Simulation summary

In the lab, BaMnF4 (Cmc21) shows a volume of 16.13 Å³/atom (296 K, diffraction). We ran SevenNet-0 (machine-learned potential) on BaMnF4 (Cmc21, orthorhombic) (remark: not the ground state) and found that its average volume per atom is 17 A^3/atom.
We ran r²SCAN+SOC on ordered Sc2CS0.5Se0.5 (P-6m2, hexagonal) and found that its D(E) averaged from about 0.2 eV below to about 0.2 eV above EF is 0.052 states/eV per atom.
When Cu3AlIn2Se6 (C2, monoclinic) is calculated with rVV10, the average volume per atom is 23 A^3/atom.
When the Ba4InO (001) surface (I41/a, tetragonal) (d_slab = 13.5 Å) is calculated with DFT (PBEsol), the surface energy γ is 0.4 J m-2.
When a neutral V-on-Mo antisite in V2MoCr (P4/mmm) (32-atom cell) is calculated with HSE06 hybrid DFT, the D(E) averaged from about 0.4 eV below to about 0.4 eV above EF is 0.774 states/eV per atom.
When the As_Cr defect in A15 Cr3Si (1 of 24 replaced) is calculated with vdW-DF-cx (remark: doubtful: it includes the strain energy of another functional's geometry), the ΔE_sub is 2.4 eV.
When the Ca_K defect in K2RuF2Cl4 (C2/m, monoclinic) (1 of 8 replaced) is calculated with DFT (PBEsol), the mean shortest interatomic distance from the doping site is 2.274 angstrom and the ΔV_atom/V_atom is 7.256 %.
When Ba2MnSi3 (Fmmm, orthorhombic) is calculated with r²SCAN+rVV10, the formation energy per atom is -0.4 eV atom⁻¹.
We ran r²SCAN+rVV10 on beta′-Mg9Si5 and found that its formation energy per atom is -0.1 eV atom⁻¹.
When the BaRu2O8 (110) surface (C2/m, monoclinic) (d_slab = 4.7 Å) is calculated with r2SCAN meta-GGA, the calculated band gap is 0.0 eV.
We ran rVV10 on HfSeHBr (R3m, rhombohedral) and found that its electron effective mass is 0.61 m₀.
When the WRh (100) surface (Pmma, orthorhombic) (d_slab = 8.8 Å) is calculated with r2SCAN meta-GGA, the mean nearest-neighbour distance is 2.609 angstrom, the slab thickness d between the centres of the outermost atoms is 6.639 angstrom and the smallest interatomic separation is 2.585 angstrom.
When Co4RhNiAl6 (Imm2) is calculated with v2-sregTM (remark: doubtful: the average over energy may be far from the value at the Fermi level itself, and can even change the other way), the D(E) averaged from about 0.4 eV below to about 0.4 eV above EF is 0.390 states/eV per atom.
When Ca2Ag3AuSi2S8 (P2, monoclinic) is calculated with SCAN+rVV10, the electron effective mass is 0.63 m₀.
When FeSbTe (Pnma, orthorhombic) is calculated with PET-OMat-S (machine-learned potential) (remark: not the ground state), the formation energy per atom is 0.3 eV atom⁻¹.
We ran AM05 on the V_Hf^{×} defect in CaHfCu4Al2 (P-6m2, hexagonal) (32-atom host supercell) and found that its D(E) averaged from about 0.4 eV below to about 0.4 eV above EF is 0.444 states/eV per atom.